Calculated properties

[PET-MAD-S 1.6 (machine-learned potential)] Suzuki-type Li6MgCl8: average volume per atom = 18.1 Å³/atom
[r²SCAN] CdO in Fm-3m: average volume per atom = 13.2 Å³/atom; vs experiment: volume 12.94 Å³/atom (diffraction)
[GGA-PBEsol] α-quartz GeO2 in P3221: average volume per atom = 13.6 Å³/atom; vs experiment: volume 13.53 Å³/atom (diffraction)
[MACE-MPA-0 (machine-learned potential)] CuPt-ordered GaAlAs2: average volume per atom = 23.5 Å³/atom
[PET-MAD-S 1.6 (machine-learned potential)] TiNb3Al2C2 in P3m1, (0001) in-plane biaxial strain of +2.4%: average volume per atom = 14.8 Å³/atom
[PET-OMat-S+D3(BJ) (machine-learned potential)] BiSbSTe2 in Cm, (100) in-plane biaxial strain of +0.8%: average volume per atom = 29.9 Å³/atom
[CHGNet 0.3.0 (machine-learned potential)] NiSi2 in Fm-3m: average volume per atom = 13.1 Å³/atom; vs experiment: volume 13.17 Å³/atom (diffraction)
[rSCAN] Pt in Fm-3m: average volume per atom = 15.3 Å³/atom; vs experiment: volume 15.09 Å³/atom (diffraction)
[GGA-PBEsol] osbornite (TiN): average volume per atom = 9.3 Å³/atom; vs experiment: volume 9.51 Å³/atom (diffraction)
[GGA-PBE] HfZr2TiO8 in Cm, at 4 gigapascals: average volume per atom = 13.5 Å³/atom
[GGA-PBE] In2Hf2O7 in C2/m, at 5 GPa: average volume per atom = 14.7 Å³/atom
[GGA-PBEsol] zinc-blende CdS: average volume per atom = 24.7 Å³/atom; vs experiment: volume 24.81 Å³/atom (diffraction)